AgInS$_2$ (silver indium sulfide) (#160)
functional: r2SCAN
atomic volume: 24.9 Å^3/atom
experimental value: AgInS2 (R-3m): volume = 19.76 Å³/atom (diffraction)

SnSTe (I212121)
functional: LDA
remark: doubtful: it relaxed to a cell whose proportions differ from the given one's by over 8%
atomic volume: 30.4 Å^3/atom

Ag (silver), -1% uniaxial strain along [110]
functional: PBEsol
atomic volume: 16.6 Å^3/atom
experimental value: unstrained Ag (Fm-3m): volume = 17.05 Å³/atom (293 K, diffraction)

Zn$_4$HfY$_3$ (#123)
functional: HSE06
atomic volume: 21.7 Å^3/atom

Au$_2$MgSr (#123)
functional: PET-OMat-S (machine-learned potential)
atomic volume: 23.3 Å^3/atom

AgPdLaCa (#38)
functional: MACE-MPA-0 (machine-learned potential)
atomic volume: 26.4 Å^3/atom

CuRu$_2$Sc$_3$ (#65)
functional: PET-OMat-S (machine-learned potential)
atomic volume: 16.7 Å^3/atom

La2CrNiO6 (R-3)
functional: r2SCAN
atomic volume: 11.6 Å^3/atom

ScAgCsFrCl$_6$ (#216)
functional: PET-MAD-S 1.6 (machine-learned potential)
atomic volume: 28.8 Å^3/atom

Ga$_2$ScYN$_4$ (#99)
functional: r2SCAN
atomic volume: 11.5 Å^3/atom

Ti$_3$B$_2$ (#127)
functional: LDA
atomic volume: 11.2 Å^3/atom

In$_2$AuPd (#164), +1.5% biaxial strain in the (0001) plane
functional: PBEsol
atomic volume: 21.2 Å^3/atom

LiRbBr$_2$ (#71), at 4.5 GPa
functional: PBEsol
atomic volume: 25.6 Å^3/atom
experimental value: LiRbBr2 (Cmcm) at ambient pressure: volume = 31.56 Å³/atom (diffraction)

InAgTi$_4$N$_2$ (#187)
functional: PBEsol
atomic volume: 13.6 Å^3/atom

IrTiSi (#189)
functional: MACE-MPA-0 (machine-learned potential)
atomic volume: 14.5 Å^3/atom

ZnPb$_3$STe$_2$Se (#6)
functional: PBEsol
atomic volume: 29.6 Å^3/atom